Computed values

SnSi7C8 (space group P3m1), +6.75% shear strain between [11-20] and [0001] / MACE-MPA-0 (machine-learned potential) / energy relative to the unstrained cell 18.06 meV/atom / shear stress 7.554 GPa
iron monoxide (FeO) (space group Fm-3m, cubic) / PBEsol / net moment 2.00 μB per atom
In2Ga3P2As3 (space group Imm2, orthorhombic), -4.5% uniaxial strain along [001] / PBEsol / lattice constant a 4.108 Å / lattice constant b 4.130 Å / lattice constant c 27.55 Å / density 5.155 g/cm³ / mean distance to the nearest neighbour 2.441 Å / shortest distance from Ga to its first shell of neighbours 2.392 Å
Al2PAs (space group R3m, rhombohedral), +2.4% biaxial strain in the (0001) plane, other dimensions held / PBEsol / calculated smallest direct gap 1.816 eV
YSc (space group P-6m2, hexagonal), -0.75% uniaxial strain along [0001] / PBEsol / density of states within about 0.2 eV of the Fermi level 1.865 states/eV per atom / mean Fermi velocity 2.674 10⁵ m/s / energy relative to the unstrained cell 0.296 meV/atom / uniaxial stress, positive in tension -0.643 GPa
CoNi3Si4 (space group R3, rhombohedral) / PBE / lattice constant a 6.360 Å / lattice constant c 7.727 Å / density 6.393 g/cm³ / mean distance to the nearest neighbour 2.352 Å / shortest distance from Si to its first shell of neighbours 2.320 Å / longest distance from Si to its first shell of neighbours 2.793 Å
Pb3Ti2SnO9 (space group Pm) / rSCAN / energy of formation -2.26 eV per atom
hexagonal-diamond germanium (space group P6_3/mmc, hexagonal), -0.75% biaxial strain in the (0001) plane / Tersoff (force field) (remark: without LO-TO splitting) / top optical phonon 337 cm⁻¹ [expt.: unstrained Ge (4-layer polytype, P63/mmc): highest zone-centre phonon = 299 cm⁻¹ (powder, Raman)]
Si11C (space group Pm, monoclinic), +1% biaxial strain in the (001) plane / LDA / calculated band gap 0.00 eV
Tl6SiGeF14 (space group Cmmm), at 6 GPa / r2SCAN / longest distance from Si to its first shell of neighbours 1.688 Å / change in volume -10.84 %
cubic perovskite caesium cadmium fluoride / r2SCAN / volume 18.0 Å³ per atom
Cd2Zn3S3Te2 (space group R3m, rhombohedral), +1% biaxial strain in the (11-20) plane / PBEsol / lattice constant c 51.60 Å / density 5.127 g/cm³ / mean distance to the nearest neighbour 2.443 Å / shortest distance from Cd to its first shell of neighbours 2.507 Å / longest distance from Cd to its first shell of neighbours 2.809 Å / strain normal to the (11-20) plane -0.984 %